- Pb$_2$KP$_5$O$_{15}$ in Pc: DFT-r2SCAN bulk modulus −V(∂P/∂V) 38.8 GPa
- Cu$_3$CaSr$_2$O$_6$ in P4/mmm: DFT-r2SCAN bulk modulus −V(∂P/∂V) 97.4 GPa
- AgP$_3$O$_8$ in C2/m: DFT-r2SCAN bulk modulus −V(∂P/∂V) 26.3 GPa
- GaCoV in P6$_3$/mmc: DFT-r2SCAN bulk modulus −V(∂P/∂V) 145 GPa
- Pr2Ir2O7 in Fd-3m: DFT-r2SCAN bulk modulus −V(∂P/∂V) 206 GPa; vs experiment: bulk modulus = 181.2 GPa (pyrochlore, powder, 300 K, high-pressure synchrotron XRD)
- BaZrO$_3$ (barium zirconate) in I4/mcm: DFT-r2SCAN bulk modulus −V(∂P/∂V) 160 GPa
- GaCoLa$_4$ in C2/c: DFT-r2SCAN bulk modulus −V(∂P/∂V) 23.9 GPa
- Ba5Nb5O14 in P2/m: DFT-r2SCAN bulk modulus −V(∂P/∂V) 155 GPa
- SrTi$_4$As$_6$O$_{24}$ in R$\bar{3}$: DFT-r2SCAN bulk modulus −V(∂P/∂V) 56.6 GPa
- AlTiZrHf in I$\bar{4}$m2: DFT-r2SCAN bulk modulus −V(∂P/∂V) 94.7 GPa
- InLaBa in P4/nmm: DFT-r2SCAN bulk modulus −V(∂P/∂V) 23.5 GPa
- Hf$_2$Sc$_2$O$_7$ in C2/m: DFT-r2SCAN bulk modulus −V(∂P/∂V) 110 GPa
- C$_2$H$_4$N$_3$O$_4$PZn in Pca2$_1$: r²SCAN+rVV10 bulk modulus −V(∂P/∂V) 33.2 GPa
- CuNiBa$_2$Sb$_2$ in P$\bar{6}$m2: r²SCAN+rVV10 bulk modulus −V(∂P/∂V) 54.3 GPa
- Ga5As3S3 in Pmm2: DFT-r2SCAN bulk modulus −V(∂P/∂V) 51.0 GPa
- NbHf$_4$ScSi$_4$ in P4/m: DFT-r2SCAN bulk modulus −V(∂P/∂V) 147 GPa
- In$_4$Co$_3$ in R$\bar{3}$m: DFT-r2SCAN bulk modulus −V(∂P/∂V) 81.4 GPa
- YbPd2Si2 in I4/mmm: DFT-r2SCAN bulk modulus −V(∂P/∂V) 125 GPa
- Ni$_2$Y$_2$Te in P$\bar{6}$m2: DFT-r2SCAN bulk modulus −V(∂P/∂V) 83.0 GPa
- Bi$_2$SnBa$_7$O$_2$ in I4/mmm: r²SCAN+rVV10 bulk modulus −V(∂P/∂V) 38.0 GPa
- langbeinite-type Rb$_2$Cd$_2$S$_3$O$_{12}$: DFT-r2SCAN bulk modulus −V(∂P/∂V) 37.9 GPa
- CeAsO$_4$F in Pnma: DFT-r2SCAN bulk modulus −V(∂P/∂V) 98.2 GPa
- Ca2Sc2Bi2S in I4/mmm: r²SCAN+rVV10 bulk modulus −V(∂P/∂V) 52.2 GPa
- CaBa$_5$ in C2/m: DFT-r2SCAN bulk modulus −V(∂P/∂V) 8.8 GPa
- SnTi$_4$O$_{10}$ in P$\bar{1}$: DFT-r2SCAN bulk modulus −V(∂P/∂V) 195 GPa
- Ni$_5$Nb in F$\bar{4}$3m: DFT-r2SCAN bulk modulus −V(∂P/∂V) 221 GPa
- Na2Sm2Ti3O10 in I4/mmm: DFT-r2SCAN bulk modulus −V(∂P/∂V) 135 GPa
- ZnMoO4 in C2/m: DFT-r2SCAN bulk modulus −V(∂P/∂V) 104 GPa
- Co$_3$Ti$_2$Si in P6$_3$/mmc: DFT-r2SCAN bulk modulus −V(∂P/∂V) 214 GPa
- ZnLaF$_5$ in C2/c: DFT-r2SCAN bulk modulus −V(∂P/∂V) 80.9 GPa
- SnTh$_3$N$_3$ in C2/m: DFT-r2SCAN bulk modulus −V(∂P/∂V) 106 GPa
- SnTl$_4$S$_3$ in P4/ncc: r²SCAN+rVV10 bulk modulus −V(∂P/∂V) 25.3 GPa